DFT results

r²SCAN run on TaW2B6 in R-3m, -1.5% uniaxial strain along [11-20] finished: average DOS within approximately ±0.2 eV of the Fermi level = 0.286 states/eV per atom, strain energy per atom = 3.126 meV/atom, uniaxial stress (+ tensile, − compressive) = -7.894 GPa
r²SCAN run on InB3Sb4 in R3m, rhombohedral, at 10 GPa finished: average DOS within approximately ±0.2 eV of the Fermi level = 0.246 states/eV per atom
HSE run on HfAg5 in P4/mmm, tetragonal, biaxially strained by +2% in the (001) plane, cell otherwise fixed finished: average DOS within approximately ±0.2 eV of the Fermi level = 0.492 states/eV per atom, strain energy per atom = 8.662 meV/atom, mean in-plane stress σ_∥ (positive = tensile) = 3.483 GPa
r²SCAN+SOC run on AuPd4In in P3m1, trigonal finished: average DOS within approximately ±0.2 eV of the Fermi level = 0.894 states/eV per atom
GGA-PBEsol run on NiCu2 in P-3m1, trigonal, +0.75% strain applied along the [11-20] axis finished: average DOS within approximately ±0.2 eV of the Fermi level = 0.594 states/eV per atom, Fermi velocity averaged over the Fermi surface = 4.757 10⁵ m/s, strain energy per atom = 0.450 meV/atom, uniaxial stress (+ tensile, − compressive) = 1.631 GPa
GGA-PBEsol run on Co2GaGe in Fm-3m, cubic, (001) biaxial strain, ε = +1.5% finished: average DOS within approximately ±0.2 eV of the Fermi level = 0.424 states/eV per atom, Fermi velocity averaged over the Fermi surface = 4.385 10⁵ m/s, spin polarisation near the Fermi level = 26.50 %, largest atomic spin magnetic moment = 0.645 μ_B, strain energy per atom = 4.077 meV/atom, mean in-plane stress σ_∥ (positive = tensile) = 3.680 GPa
HSE run on MoRhCu2 in P4/mmm, tetragonal (remark: doubtful: it relaxed to a cell whose proportions differ from the given one's by over 8%) finished: average DOS within approximately ±0.2 eV of the Fermi level = 0.836 states/eV per atom, Fermi velocity averaged over the Fermi surface = 3.879 10⁵ m/s, elastic stiffness constant C11 = 256.3 GPa, elastic stiffness constant C12 = 246.3 GPa, elastic stiffness constant C13 = 155.9 GPa, elastic stiffness constant C33 = 194.6 GPa
r²SCAN+SOC run on Co4N in Pm-3m, cubic, biaxially strained by +3% in the (111) plane, cell otherwise fixed finished: average DOS within approximately ±0.2 eV of the Fermi level = 0.912 states/eV per atom, largest atomic spin magnetic moment = 2.107 μ_B, maximum absolute local orbital moment = 0.086 μ_B [expt.: Co4N (Pm-3m): ordered moment = 1.75 μB (film, for Co, 17 K, polarised neutron reflectivity at 0.5 T)]
WC run on Li3Ga in Fm-3m, cubic, biaxially strained by -3.6% in the (110) plane, cell otherwise fixed finished: average DOS within approximately ±0.2 eV of the Fermi level = 0.380 states/eV per atom, Fermi velocity averaged over the Fermi surface = 8.250 10⁵ m/s
LDA (VWN) run on L11 PtCu finished: average DOS within approximately ±0.2 eV of the Fermi level = 0.433 states/eV per atom, Fermi velocity averaged over the Fermi surface = 7.295 10⁵ m/s
DFT-LDA run on HfFe5 in F-43m finished: average DOS within approximately ±0.2 eV of the Fermi level = 1.301 states/eV per atom, spin polarisation near the Fermi level = -33.74 %, largest atomic spin magnetic moment = 2.581 μ_B
GGA-PBEsol run on SrCuIn2Sn in I4mm, tetragonal finished: average DOS within approximately ±0.2 eV of the Fermi level = 0.265 states/eV per atom, G_Hill = 27.62 GPa, isotropic Young's modulus in the Voigt–Reuss–Hill (VRH) scheme = 70.85 GPa, elastic stiffness constant C11 = 78.96 GPa, elastic stiffness constant C12 = 38.42 GPa, elastic stiffness constant C13 = 40.41 GPa